Simulation summary

At the DD-r2SCANH level, Ba<sub>3</sub>Ho<sub>2</sub>P<sub>4</sub>S<sub>16</sub> [Pbcn] (r2SCAN-optimized structure) (remark: 4f levels left out) shows a theoretical band gap of 4.1 eV. At the B3LYP level, matlockite-type PbBrF (remark: it relaxed far from the starting structure) shows a theoretical band gap of 4.3 eV. According to an optimally tuned hybrid with spin-orbit coupling, Rb<sub>2</sub>Cu<sub>2</sub>TiS<sub>4</sub> [P4<sub>2</sub>/mcm] (r2SCAN-optimized structure) has a theoretical band gap of 3.2 eV. Measurements on it find a band gap of 2.19 eV (optical absorption). At the PBE0 level, Cs2PdSe8 [I41/acd] shows a theoretical band gap of 2.9 eV. At the LAK level, Cs<sub>3</sub>Bi<sub>2</sub>Br<sub>9</sub> perovskite shows a theoretical band gap of 3.0 eV. In the lab, Cs3Bi2Br9 (P-3m1) shows an optical gap of 2.62 eV (powder, absorption edge). At the HSE06+D3 level, cubic CaZrO<sub>3</sub> [Pm-3m] shows a theoretical band gap of 5.0 eV. According to G0W0 from HSE06, cubic Dy<sub>2</sub>O<sub>3</sub> (r2SCAN-optimized structure) (remark: 4f levels left out) has a theoretical band gap of 6.5 eV. In the lab, it shows a band gap of 5.0 eV. According to QSGW with the vertex, wulfenite (PbMoO4) [I41/a] (on the r2SCAN structure) has a theoretical band gap of 4.8 eV. At the r2SCAN0 level, NaAlGe [P4/nmm] shows a theoretical band gap of 0.5 eV. At the QSGW level, α-CsCl (geometry from r2SCAN plus rVV10 nonlocal correlation) shows a theoretical band gap of 9.4 eV. As measured, it has a band gap of 8.3 eV (CsCl type, mostly low-temperature values). At the vdW-DF2 level, wurtzite InN [P63mc] shows a theoretical band gap of 0.0 eV. Experiment gives it a band gap of 0.7 eV (wurtzite, 298 K, approximate). At the HSE06 level, Tl2TeBr6 [P4/mnc] (on the r2SCAN+rVV10 structure) shows a theoretical band gap of 2.6 eV. As measured, it has an optical gap of 2.06 eV (optical). At the r2SCAN0 level, Tl2Te3 [Cc] shows a theoretical band gap of 1.7 eV. In experiments on Tl2Te3 (C2/c), the band gap is 0.68 eV. At the HSE06 level, stibnite Sb2S3 [Pnma] shows a theoretical band gap of 2.0 eV. Experimentally, Sb2S3 (Pnma) has a band gap of 1.7 eV (orthorhombic stibnite, single crystal, optical absorption). According to vdW-DF3-opt2, GdScS<sub>3</sub> [Pnma] has a theoretical band gap of 1.1 eV. As measured, GdScS3 (Pnma) has a band gap of 2.1 eV (optical band gap). According to BLYP, α-Cd<sub>3</sub>P<sub>2</sub> has a theoretical band gap of 0.0 eV. In the lab, Cd3P2 (P42/nmc) shows a band gap of 0.55 eV (tetragonal, low (cryogenic) temperature). At the PBE0 level, Ag5SbS4 [Cmc21] (on the r2SCAN structure) shows a theoretical band gap of 2.2 eV. In experiments on it, the band gap is 1.6 eV (stephanite). According to HSE06, carlinite (Tl<sub>2</sub>S) (geometry from r2SCAN plus rVV10 nonlocal correlation) has a theoretical band gap of 1.4 eV. When Tl2S (R3) is measured, the band gap is 1.12 eV (anti-CdI2-type superstructure, optical absorption). According to BEEF-vdW, Cs<sub>2</sub>In<sub>2</sub>(Te<sub>4</sub>O<sub>10</sub>)(TeO<sub>3</sub>)<sub>2</sub> [P-1] has a theoretical band gap of 3.1 eV. According to an optimally tuned hybrid, forsterite (Mg2SiO4) [Pnma] (on the r2SCAN structure) has a theoretical band gap of 8.7 eV. Experimentally, Mg2SiO4 (Pnma) has a band gap of 8.7 eV (forsterite, 300 K, normal-incidence specular reflectance). At the B3LYP level, CsSc(SeO<sub>3</sub>)<sub>2</sub> [Pnma] (r2SCAN-optimized structure) (remark: it relaxed far from the starting structure) shows a theoretical band gap of 6.2 eV. In experiments on it, the optical gap is 5.2 eV (298 K, UV-vis diffuse reflectance). At the r2SCANh level, Li<sub>2</sub>MoO<sub>3</sub>(TeO<sub>3</sub>) [P2<sub>1</sub>/c] shows a theoretical band gap of 4.2 eV. At the vdW-DF-cx level, Zn<sub>2</sub>Mo<sub>3</sub>O<sub>8</sub> [P6<sub>3</sub>mc] shows a theoretical band gap of 1.7 eV. Experimentally, it has a band gap of 1.75 eV (polar hexagonal A2Mo3O8 (kamiokite type), single crystal, optical transmittance). According to HSE06+D3, Bi<sub>2</sub>CdS<sub>4</sub> [C2/m] has a theoretical band gap of 1.9 eV.